Within PET-OMAD-S (machine-learned potential), As1 B5 N3 P1 (Imm2) ((100)-plane biaxial strain: +1.5%) is found to have a mean atomic volume of 8.4 A^3/atom.
Au2 Mg1 Si1 Te4 (I4̄2m) was studied in r²SCAN (remark: doubtful: the gap is so narrow that the bands may be inverted), where its conduction-band effective mass equals 0.04 m₀.
Within GFN1-xTB (tight binding), C1 Ge6 Si1 (P3m1) ((0001)-plane biaxial strain: -1.5%) is found to have a minimum optical phonon frequency ω_min at the Γ point (imaginary modes negative) of 44.01 1/cm.
D022-MgAl3 (I4/mmm) was studied in r²SCAN, where its minimum optical phonon frequency ω_min at the Γ point (imaginary modes negative) equals 188.3 1/cm.
Within PET-OMAD-S (machine-learned potential), In5GaS8 (I-4) is found to have a minimum optical phonon frequency ω_min at the Γ point (imaginary modes negative) of 33.61 1/cm.
Within HSE06, Cd2 Mg3 S6 Zn1 (P3m1) is found to have a computed band gap Eg of 2.82 eV.
Ba4SeTe3 (Cmmm) was studied in r²SCAN, where its hole eff. mass (directional harmonic avg.) equals 0.458 m₀.
Within OFR2, C6 Ta2 V3 W1 (P4mm) is found to have a DOS within ~0.4 eV of EF of 0.482 states/eV per atom.
Within HSE06, Tl₃AsSe₃ (thallium arsenic selenide) (R3m) (at 1 GPa) (remark: without LO-TO splitting) is found to have an ω_max(Γ) of 251 1/cm.
Within r²SCAN, GeSi7 (P-4m2) (-4.5% uniaxial strain along [001]) (remark: doubtful: the gap is so narrow that the bands may be crossed or inverted) is found to have a computed band gap Eg of 0.07 eV.
Within LDA, Y2RhGe (Amm2) (remark: doubtful: it includes the strain energy of another functional's geometry) is found to have a formation energy per atom of -0.88 eV per atom.
Ca1 Ge1 Rh3 Sn1 (P6̄m2) was studied in HSE06, where its formation energy per atom equals -0.78 eV per atom.
Within PET-MAD-S 1.6 (machine-learned potential), Al6 Cu2 Pt3 Ru1 (I4mm) is found to have a formation energy per atom of -0.74 eV per atom.
TiW2O8 (P-3m1) was studied in PET-OMat-S+D3(BJ) (machine-learned potential) (remark: doubtful: the cell is unstable against strain in DFT), where its elastic modulus C44 equals 6.10 GPa and its ν (Hill average) equals 0.395.
Within HSE06, Al1 Ta1 Zn1 (P4/nmm) (remark: doubtful: it includes the strain energy of another functional's geometry) is found to have a formation energy per atom of -0.12 eV per atom.
Within AM05, B1 Co2 In2 La1 (P4/mmm) is found to have a magnetic moment of 0.25 Bohr magnetons per atom.
Br7 I1 Mg2 Ta2 (Cm) was studied in r2SCAN+D3(BJ), where its DOS within ~0.4 eV of EF equals 0.407 states/eV per atom.
Ca2ZnN2 (C2/m) was studied in PET-OMat-S (machine-learned potential), where its orientation-averaged phonon thermal conductivity at room temperature equals 3.460 W m⁻¹ K⁻¹ and its average lattice thermal conductivity of the isotopically pure crystal at room temperature equals 3.503 W m⁻¹ K⁻¹.
Ge1 Mg6 O8 (Fm3̄m) (at 12 GPa) was studied in PBEsol, where its mean atomic volume equals 9.2 A^3/atom.
Within MACE-MPA-0 (machine-learned potential), Ba1 Ca1 O3 Pt1 (C2/m) is found to have a VRH shear modulus G of 45.15 GPa, an E_Hill of 117.5 GPa, a ν (Hill average) of 0.301, an aggregate compressional wave velocity VP of 4.665 km/s, a speed of sound (shear waves, polycrystal) of 2.490 km/s and a Debye temperature derived from elastic moduli of 328.7 K.
YSbV2O8 (I-4m2) was studied in vdW-DF3-opt2, where its minimum optical phonon frequency ω_min at the Γ point (imaginary modes negative) equals -34.09 1/cm.
HfSe2 (Pca21) was studied in SCAN+rVV10, where its computed minimum vertical band gap equals 1.381 eV. In the lab, HfSe2 (1T, P-3m1) shows a smallest direct gap of 2.02 eV (reflectivity).
Within PBEsol, wurtzite-derived Zn₂PN₃ (uniaxial strain ε = +2% along [100]) is found to have an energy difference ΔE with respect to the unstrained lattice of 3.444 meV per atom and a uniaxial stress (+ tensile, − compressive) of 5.309 GPa.
BaPdZnAs2 (I-4m2) was studied in PBEsol+DMFT, where its computed band gap Eg equals 0.00 eV.
Within PBEsol, Li1 Si1 Sr2 (Amm2) (remark: without LO-TO splitting) is found to have an ω_max(Γ) of 416 1/cm.
Within r²SCAN, F6 Hf1 Sr1 (Fm3̄m) (R3̄ starting geometry) is found to have a ρ of 3.658 g/cc, an average nearest-neighbour interatomic distance of 2.054 Å, a unit-cell edge length a of 8.837 Å and a min. NN distance for Hf of 2.003 Å.
Within PET-OMat-S (machine-learned potential), As1 Ba1 Na1 (P6₃/mmc) is found to have an elastic modulus C11 of 34.30 GPa, an elastic modulus C12 of 44.45 GPa, an elastic modulus C13 of 10.67 GPa, an elastic modulus C33 of 62.28 GPa and an elastic modulus C44 of 18.01 GPa.
Pb1 Se3 Te1 Zn3 (Pmm2) was studied in HISS, where its conduction-band effective mass equals 0.31 m₀.
Ru1 Ti2 Zr1 (P4mm) was studied in PBEsol, where its formation energy per atom equals -0.30 eV per atom.
As1 Br2 Cd3 Cl1 (Pm) (same cell size and shape as Cd₃SbBr₂Cl) was studied in PET-OMAD-S (machine-learned potential), where its minimum optical phonon frequency ω_min at the Γ point (imaginary modes negative) equals 32.94 1/cm.
Within PBEsol, Co1 Pd7 (Fm3̄m) is found to have a highest spin moment of any atom of 2.164 Bohr magnetons, a ν (Hill average) of 0.345, an aggregate compressional wave velocity VP of 5.039 km/s, a speed of sound (shear waves, polycrystal) of 2.449 km/s and a Debye temperature derived from elastic moduli of 338.5 K.
Within HSE06, zinc-blende beryllium monosulfide (F4̄3m) (+3% biaxial strain parallel to (001), zero out-of-plane strain) is found to have a computed band gap Eg of 4.03 eV. Experimentally, unstrained BeS (F-43m) has a band gap of 5.5 eV.